First-principles data

Ba4In6O13 (Iba2) by HSEsol -> volume 15.3 Å³ per atom [observed: volume = 15.51 Å³/atom (diffraction)]
Li3ScO3 (R-3), (0001) slab by band alignment in G0W0 (on r2SCAN's bands) -> E_vac − E_VBM (G0W0, lowest-energy surface) 5.72 eV, EA (G0W0, most stable surface) -2.04 eV
ZrTa2C (Cmmm), F in an interstitial position by r²SCAN -> binding energy of a single interstitial F atom 2.08 eV, effective volume of one added fluorine atom 10.0 Å³, net cell magnetic moment change ΔM for one added F atom 0.00 μB
CaMo5O8 (P21/c) by r²SCAN -> bulk modulus B 182 GPa
Ag3CdIn (P21/m), (010) slab, slab: large by r²SCAN -> r2SCAN E_ad(OH) 0.01 eV, r2SCAN E_ad(OOH) 3.56 eV, r²SCAN relative adsorption energy ΔΔE_ads(OH − OOH) -3.55 eV
La3N2 (C2/m) by r2SCAN+rVV10 -> rigidity modulus 35 GPa, elastic modulus (E) 89 GPa
Mg8Ge8As12P3N (C2) by r2SCANh -> formation enthalpy -0.36 eV per atom
Pb5Zr2Ti3O15 (Cm), (31-1) surface by r²SCAN -> surface energy 1.01 J m-2
LaAl2Si2 (P-3m1) by r2SCAN+rVV10 -> rigidity modulus 44 GPa, elastic modulus (E) 111 GPa
HfMn2 (P63/mmc) by r²SCAN -> rigidity modulus 91 GPa, elastic modulus (E) 207 GPa
Hf8N7 (Fm-3m) by r²SCAN -> volume 12.3 Å³ per atom
MgRhSn4 (I4/mcm), (114) slab by RPBE -> electron work function 3.92 eV
HfVW (Imma) by r²SCAN -> bulk modulus B 195 GPa
Y2Mn2O7 (Fd-3m), (311) surface, against: InP by r²SCAN (remark: from the mean of two unlike faces) -> ionization potential (semilocal DFT) 5.98 eV, semi-local DFT electron affinity (EA) 4.17 eV, conduction band offset relative to InP (semilocal DFT) 0.17 eV, semilocal valence band offset (hole barrier) from InP 0.61 eV, lowest charge injection barrier from InP with no hybrid-functional correction 0.17 eV
CaAg2Zn3 (P6/mmm) by r²SCAN -> net magnetization 0.00 μB/atom
BaCu2Te2 (Pnma) by r²SCAN -> volume 25.9 Å³ per atom
Ba6Zn7F26 (C2/m) by r2SCAN+rVV10 (remark: with most of the surface rearranged) -> elongation of the equilibrium crystal habit 1.02, ECS flatness 1.144, area fraction of the dominant facet family in the Wulff shape 27 %, ⟨γ⟩_Wulff 0.72 J m-2, formation energy of a 5-nanometer particle -3.315 eV per atom, particle sphericity from the Wulff construction 0.93
Mg16Sn16As15P16N (C2) by HSEsol -> theoretical electronic band gap 1.54 eV
Sc2Ti2O7 (Fd-3m) by r2SCAN+rVV10 -> formation enthalpy -3.56 eV per atom
Ba15Hf16SnO48 (I4mm) by r2SCAN0 -> ρ 8.36 g cm⁻³, energy relative to competing phases 17 meV per atom
MgScAlO4 (C2/m) by HSE -> theoretical smallest valence-to-conduction band separation at the same k-point 6.06 eV, ρ 3.55 g cm⁻³, energy relative to competing phases 33 meV per atom
Er3Rh7P4 (C2/m), (111) surface by r²SCAN -> electron work function 3.92 eV
BiScSe3 (Pnma), (001) surface by the study of adsorption in HSE06 (starting from r2SCAN+rVV10's structures) -> E_ads of H2O (HSE06) -0.37 eV
C40 niobium disilicide, face: (0 0 1), rich: Si by r²SCAN -> surface formation energy of the most stable termination of the (001) facet at the upper limit of the silicon chemical potential 2.04 J m-2
gamma-yttrium pyrosilicate by r²SCAN -> hole polaron level depth (ε_pol − E_VBM) 2.15 eV, self-trapping energy for holes 0.80 eV
LaGdAl4 (F-43m), (331) slab by r²SCAN -> surface energy 1.23 J m-2
CaTiPd6 (P4/mmm), (113) slab by r²SCAN -> surface energy 1.49 J m-2
SrCaZn2 (Pmc21) by r²SCAN -> net magnetization 0.00 μB/atom
Ti2Ge3Si (C2221), dilute Al solute by r²SCAN -> dissolution energy of aluminum -0.21 eV, enthalpy of dissolution per Al atom at saturation -0.02 eV, V(cell with one Al solute) − V(pristine cell) 3.5 Å³
Ti2Mn4Al3 (P-3m1) by r²SCAN -> ρ 5.15 g cm⁻³, energy relative to competing phases 23 meV per atom, cohesive energy E_c 3.99 eV per atom, total DOS at the Fermi energy 0.46 per eV per atom
Y2PtSe (R-3m), (10-17) slab by r2SCAN+rVV10 -> surface energy 1.12 J m-2
Ti6Ni16Si7 (Fm-3m) by r2SCAN, with faces that a learned potential relaxed and DFT didn't -> E_f (5 nm NP, from slabs relaxed by MLIP, not DFT) -0.484 eV per atom